{"compound": "α-quartz silicon dioxide", "space_group": "P3221, trigonal", "method": "DFT-PBEsol", "volume [Å^3/atom]": 12.9, "measured": "volume 12.57 Å³/atom (diffraction)"}
{"compound": "FeMn3Zn4", "space_group": "P4/mmm, tetragonal", "method": "PET-OMat-S (machine-learned potential)", "volume [Å^3/atom]": 13.3}
{"compound": "LuCr6Si6", "space_group": "P6/mmm", "method": "DFT-PBE", "volume [Å^3/atom]": 13.2}
{"compound": "LuNbO4 (lutetium niobate)", "space_group": "P-4m2, tetragonal", "system": "at 8 GPa", "method": "DFT-PBEsol", "volume [Å^3/atom]": 10.6}
{"compound": "2H-tantalum(IV) sulfide", "space_group": "P63/mmc, hexagonal", "system": "at 6 GPa", "method": "r2SCAN+D3(BJ)-ATM", "volume [Å^3/atom]": 17.9, "measured": "TaS2 (P63/mmc) at ambient pressure: volume 19.18 Å³/atom (diffraction)"}
{"compound": "GeAl2", "space_group": "P-3m1, trigonal", "method": "DFT-PBE", "volume [Å^3/atom]": 17.4}
{"compound": "BaMn3Cr4O12", "space_group": "Im-3", "method": "PBE+U", "volume [Å^3/atom]": 10.8}
{"compound": "Pb3SnO4", "space_group": "Pm, monoclinic", "method": "DFT (LDA)", "volume [Å^3/atom]": 17.5}
{"compound": "Be2LaN2Cl", "space_group": "P-6m2", "method": "DFT-PBE", "volume [Å^3/atom]": 12.9}
{"compound": "Cu2AlGaO4", "space_group": "P-3m1", "method": "DFT-PBE", "volume [Å^3/atom]": 10.8}
{"compound": "rock-salt zinc(II) selenide", "method": "PET-OMat-S (machine-learned potential)", "volume [Å^3/atom]": 19.5, "measured": "ZnSe (F-43m): volume 22.55 Å³/atom (diffraction)"}
{"compound": "NbRh3", "space_group": "Pm-3m, cubic", "method": "DFT-PBEsol", "volume [Å^3/atom]": 14.2, "measured": "volume 14.34 Å³/atom (diffraction)"}